When Ta2IrAl3 in P63/mmc is calculated with WC, the density of states within about 0.4 eV of the Fermi energy is 0.524 states/eV per atom.

When tetragonal CoFe4Pt3 in P4/mmm (with the lattice vectors of Fe4CoNi3) is calculated with DFT-PBEsol, the total magnetic moment per atom is 1.3 μB/atom.

We ran DFT-PBEsol on monoclinic C2Sc in C2/m and found that its density of states within about 0.2 eV of the Fermi energy is 0.108 states/eV per atom.

When orthorhombic AlTeZr3 in Cmcm is calculated with DFT-PBEsol, the computed bandgap energy is 0.0 eV.

When monoclinic Mg5S3Se2 in Cm is calculated with rSCAN (remark: doubtful), the hole conductivity effective mass (directional harmonic mean) is 0.931 m_0.

When orthorhombic CN2NbZr3 in Imm2 is calculated with PET-OMat-S (machine-learned potential), the incompressibility is 202 GPa.

When monoclinic Au3Co3Fe in Cm is calculated with hybrid DFT (HSE06), the computed bandgap energy is 0.0 eV.

We ran rSCAN on orthorhombic B4Co3Fe4Mn in Amm2 (remark: doubtful: it includes the strain energy of another functional's geometry) and found that its formation enthalpy is -0.3 eV per atom.

We ran DFT-PBEsol on cubic Al2Co in Fm-3m and found that its cell volume per atom is 15 Å3/atom.

We ran DFT (r2SCAN) on rhombohedral C3Fe6N2 in R-3m (under an applied pressure of 4 GPa) and found that its density of states within about 0.4 eV of the Fermi energy is 0.769 states/eV per atom.

We ran DFT-PBEsol on Cu2AgSb in P4/mmm and found that its density of states within about 0.2 eV of the Fermi energy is 0.296 states/eV per atom, its Voigt–Reuss–Hill shear modulus is 29.77 GPa, its VRH Young's modulus is 82.35 GPa, its elastic constant C11 is 167.3 GPa, its elastic constant C12 is 91.62 GPa and its elastic constant C13 is 97.17 GPa.

When trigonal Ba2PbS3 in P-3m1 is calculated with DFT (r2SCAN), the CBM effective mass is 0.40 m_0.

When cubic Ni4PdTi in F-43m is calculated with DFT-PBEsol, the formation enthalpy is -0.3 eV per atom.

We ran DFT (r2SCAN) on tetragonal Al2BaNbO6 in I-42m (under an applied pressure of 6 GPa) and found that its cell volume per atom is 10 Å3/atom.

When trigonal CsKSeTe in P3m1 (-1.2% strain applied along the [11-20] axis) is calculated with SCAN, the CBM effective mass is 0.37 m_0.

When trigonal Hf3S7SeSn in P3m1 is calculated with PET-OMat-S+D3(BJ) (machine-learned potential), the incompressibility is 41 GPa.

When cubic Mn3MoTe4 in P-43m is calculated with DFT (r2SCAN) (remark: doubtful), the cell volume per atom is 29 Å3/atom.

When trigonal O3Pr2 in P-3m1 (-3.6% biaxial strain parallel to (11-20), zero out-of-plane strain) is calculated with MACE-MPA-0 (machine-learned potential), the energy relative to the unstrained structure is 37.75 meV/atom and the average of the two in-plane principal stresses (tension taken as positive) is -11.42 GPa.

We ran DFT-PBEsol on orthorhombic CaNb2O6Sr in Pmn2_1 (+1.5% strain applied along the [010] axis) and found that its computed bandgap energy is 0.0 eV.

We ran DFT (LDA) on Si4C3Ge in Pm (+2.4% shear strain between [100] and [010]) and found that its density of states within about 0.2 eV of the Fermi energy is 0.125 states/eV per atom.

When tetragonal Bi2PbSr in P4/mmm (with the lattice vectors of SrGaBi2) is calculated with hybrid DFT (HSE06), the computed bandgap energy is 0.0 eV.

When L10 AuFe is calculated with WC, the total magnetic moment per atom is 1.5 μB/atom.

We ran DFT (r2SCAN) on MgCdZn2Se2S2 in Cm (remark: without LO-TO splitting) and found that its maximum zone-center phonon frequency (no LO-TO splitting) is 350 cm⁻¹.

When hexagonal Hg3S2Se in P6_3mc ((0001) biaxial strain, ε = +3%) is calculated with DFT (r2SCAN), the cell volume per atom is 28 Å3/atom.

We ran rev-vdW-DF2 on HfTiPt2S8 in P2/m (remark: doubtful) and found that its CBM effective mass is 0.46 m_0.

We ran r2SCAN+rVV10 on trigonal S2Se4SnZr2 in P3m1 and found that its D_calc is 5.061 g/cm^3, its mean nearest-neighbour distance is 2.644 angstrom, its lattice parameter along the a axis is 3.757 angstrom, its c is 18.29 angstrom and its average of the 6 shortest interatomic distances from the Sn site is 2.648 angstrom.

We ran PET-OMat-S (machine-learned potential) on RuPt4Zn in P4/mmm and found that its incompressibility is 224 GPa.

We ran EAM (force field) on tetragonal Pt7W in I4/mmm and found that its cell volume per atom is 15 Å3/atom.

We ran r2SCAN+rVV10 on PbZrTi2O7 in P21/m (remark: doubtful: it includes the strain energy of another functional's geometry) and found that its formation enthalpy is -3.1 eV per atom.

When rhombohedral CuLaO3 is calculated with DFT-PBEsol, the cell volume per atom is 11 Å3/atom. Measurements on it find a volume of 11.54 Å³/atom (diffraction).

We ran r2SCAN-L on triclinic Ag2GeP6Si2Sn in P1 (P1 ordering, 43% unlike pairs) (remark: doubtful: it includes the strain energy of another functional's geometry) and found that its formation enthalpy is -0.1 eV per atom.

When Cr3Mo3Sn2 in R-3 is calculated with SevenNet-l3i5 (machine-learned potential) (remark: without LO-TO splitting), the maximum zone-center phonon frequency (no LO-TO splitting) is 262 cm⁻¹.